Calculated properties

- Sb3O4F(110) (#13): r2SCAN meta-GGA valence band maximum below the vacuum level 5.65 eV
- wurtzite CdS(10-10) (#186): r²SCAN+rVV10 valence band maximum below the vacuum level 6.21 eV [lab value: CdS (P63mc): ionisation energy = 7.26 eV (photoemission)]
- Bi3SbO7(110) (#2): r2SCAN meta-GGA valence band maximum below the vacuum level 4.97 eV
- zircon-type TmVO4(100): DFT (PBEsol) (remark: 4f levels left out) valence band maximum below the vacuum level 7.36 eV
- RbPrO2 (R-3m), (10-14) surface: r2SCAN meta-GGA (remark: 4f levels left out) valence band maximum below the vacuum level 3.63 eV
- NdSb3Te6(10-1) (#11): r²SCAN+rVV10 (remark: 4f levels left out) valence band maximum below the vacuum level 4.56 eV
- Li8PbO6(0001) (#148): r2SCAN meta-GGA valence band maximum below the vacuum level 4.35 eV
- Rb3NaCr2O8(11-20) (#164), no spin: r2SCAN meta-GGA valence band maximum below the vacuum level 6.56 eV
- AgAlCl4(100) (#82): r²SCAN+rVV10 valence band maximum below the vacuum level 7.74 eV
- Ca2PCl(0001) (#166): r²SCAN+rVV10 valence band maximum below the vacuum level 4.40 eV
- breyite (CaSiO3) (P-1), (001) surface: r2SCAN meta-GGA valence band maximum below the vacuum level 6.59 eV
- Ag2SnTe2Se (Cmc21), (100) surface: r²SCAN+rVV10 valence band maximum below the vacuum level 5.06 eV
- SrLaEuNbO6(-112) (#2): r2SCAN meta-GGA valence band maximum below the vacuum level 2.20 eV
- BaLu2O4(130) (#63): r2SCAN meta-GGA valence band maximum below the vacuum level 4.08 eV
- BaAg2F4(211) (#88): r2SCAN meta-GGA valence band maximum below the vacuum level 5.23 eV
- Ra2CuO2Cl (R-3m), (10-14) surface: r²SCAN+U+rVV10 valence band maximum below the vacuum level 3.63 eV